Simulation summary

NbTaAsP [Cm]
functional: DFT (LDA)
formation energy: -0.89 eV/atom

Sn<sub>2</sub>ZrS<sub>6</sub>, freestanding sheet
functional: DFT (PBE)
electron affinity: 5.66 eV

PbSn<sub>2</sub>Cs<sub>3</sub>I<sub>9</sub> [P-3m1]
functional: DFT (PBEsol)
formation energy: -1.14 eV/atom

orthorhombic ScLaO<sub>3</sub> [Pnma], (001) surface, slab thickness = 11.3 Å
functional: r²SCAN+D3(BJ)-ATM
ionization potential: 5.80 eV

InSe [R3m], freestanding sheet, number of layers: 1
functional: PBE+D3
electron affinity: 4.32 eV
lab value: InSe (layered, R3m): electron affinity = 4.45 eV (few layers)

LaSe, slab cut parallel to the (110) plane, thickness ≈ 8 Å
functional: DFT (LDA)
density of states within about 0.2 eV of the Fermi level: 0.582 states/eV per atom

Nb<sub>2</sub>CS<sub>2</sub>, freestanding sheet
functional: BLYP
density of states within about 0.4 eV of the Fermi level: 0.317 states/eV per atom

VTi<sub>2</sub>HfO<sub>8</sub> [P-1]
functional: DFT (PBEsol)
formation energy: -2.99 eV/atom

Si<sub>2</sub>CGe [Pmn2<sub>1</sub>], (100) surface, slab thickness = 6.7 Å
functional: DFT (LDA)
ionization potential: 5.05 eV

Al<sub>3</sub>As<sub>2</sub>Sb [Imm2]
functional: DFT (LDA)
remark: doubtful
hole mass (harmonic mean over directions): 0.201 m_e

rutile IrO<sub>2</sub>, (001) surface, slab thickness = 9.5 Å
functional: DFT (PBE)
remark: doubtful: it includes the strain energy of another functional's geometry
surface energy: 2.39 J/m2

TiSc<sub>2</sub>SiO<sub>7</sub> [Cm], (010) surface, slab thickness = 4.3 Å
functional: SevenNet-l3i5 (machine-learned potential)
surface energy: 1.31 J/m2

tetragonal InTlSe<sub>2</sub> [I4/mcm]
functional: HSE06@PBE
calculated band gap: 1.21 eV
lab value: band gap = 1.1 eV

orthorhombic tridymite (SiO<sub>2</sub>) [C222<sub>1</sub>], (110) surface, slab thickness = 13.2 Å
functional: SevenNet-0+D3(BJ) (machine-learned potential)
surface energy: 1.85 J/m2
lab value: SiO2 (amorphous): mean surface energy = 0.259 J/m² (296 K, surface in air, HF solution calorimetry)

Co<sub>2</sub>GeSi [C2/m], (100) surface, slab thickness = 17.3 Å
functional: DFT (PBE)
surface energy: 1.71 J/m2

Si<sub>3</sub>H, freestanding sheet, Br substitution at the outermost H sites
functional: DFT (PBE)
ionization potential: 5.28 eV

In<sub>5</sub>P<sub>3</sub>Sb<sub>2</sub> [I-4m2]
functional: DFT (PBEsol)
elastic constant C44: 32.47 GPa
Poisson's ratio (Hill average): 0.299
Vickers hardness (empirical estimate): 3.861 GPa
longitudinal speed of sound in a polycrystal: 4.121 km/s
transverse speed of sound in a polycrystal: 2.208 km/s
elastic Debye temperature: 239.4 K

MoSi [P213], (001) surface, 4.8 Å film
functional: DFT (r2SCAN)
remark: doubtful: it includes the strain energy of another functional's geometry
surface energy: 2.12 J/m2

scheelite-type HfGeO<sub>4</sub>, (001) surface, slab thickness = 5.3 Å
functional: revPBE
remark: doubtful: it includes the strain energy of another functional's geometry
surface energy: 0.78 J/m2

Ga2Al3AsSb4 [R3m], (11-20) surface, 4.3 Å film
functional: DFT (PBEsol)
ionization potential: 5.11 eV

4H-Ag [P63/mmc], (0001) surface, 4.7 Å film
functional: DFT (LDA)
remark: doubtful
work function: 5.08 eV
lab value: Ag (Fm-3m): work function = 4.3 eV (bulk)

AlScN<sub>2</sub> [P3m1]
functional: DFT (PBE)
calculated band gap: 3.33 eV

Zn<sub>4</sub>MgO<sub>5</sub> [C2/m], (100) surface, slab thickness = 13.0 Å
functional: DFT (r2SCAN)
mean distance to the nearest neighbour: 2.004 Å
distance between the film's outermost nuclei: 11.98 Å
shortest distance between two atoms: 1.847 Å

MnSSe [P2/m]
functional: DFT (LDA)
calculated band gap: 0.00 eV

Sn<sub>2</sub>HfSSe<sub>5</sub> [Cm], freestanding sheet, number of layers: 1
functional: DFT (LDA)
remark: doubtful
ionization potential: 6.07 eV

In, slab cut parallel to the (0001) plane, ≈8 Å thick, In → Ge substitution at the outermost In sites
functional: DFT (PBE)
density of states within about 0.2 eV of the Fermi level: 0.675 states/eV per atom

TaB [Fm-3m]
functional: PBE+SOC
calculated band gap: 0.00 eV
lab value: TaB (Cmcm): band gap = 0 eV (a metal, no gap)

In3Al2As4Sb [Cm], neutral In vacancy (site 2 of 3), 30-atom cell
functional: PBE+D3(BJ)
calculated gap between filled and empty levels: 0.000 eV

1T-PdTe<sub>2</sub>, (10-10) surface, slab thickness = 10.6 Å
functional: DFT (PBEsol)
remark: doubtful
density of states within about 0.2 eV of the Fermi level: 0.325 states/eV per atom

GeSi<sub>5</sub>C<sub>5</sub>Sn [P3m1], neutral H<sub>i</sub>, 36-atom supercell
functional: DFT (PBEsol)
remark: doubtful: the cells may differ in a second way, such as a distortion that only some of them made, so their differences needn't come from the stated change
largest shift of a host atom: 0.940 Å

Sr2CaF6 [P-3m1], neutral Sr-on-Ca antisite, 36-atom cell, from the pure elements
functional: PET-OMat-S+D3(BJ) (machine-learned potential)
formation energy: -0.04 eV

HfCl<sub>4</sub> [P2/c]
functional: revPBE
remark: doubtful: it includes the strain energy of another functional's geometry
formation energy: -1.76 eV/atom
lab value: formation enthalpy = -237 kcal/mol (298 K)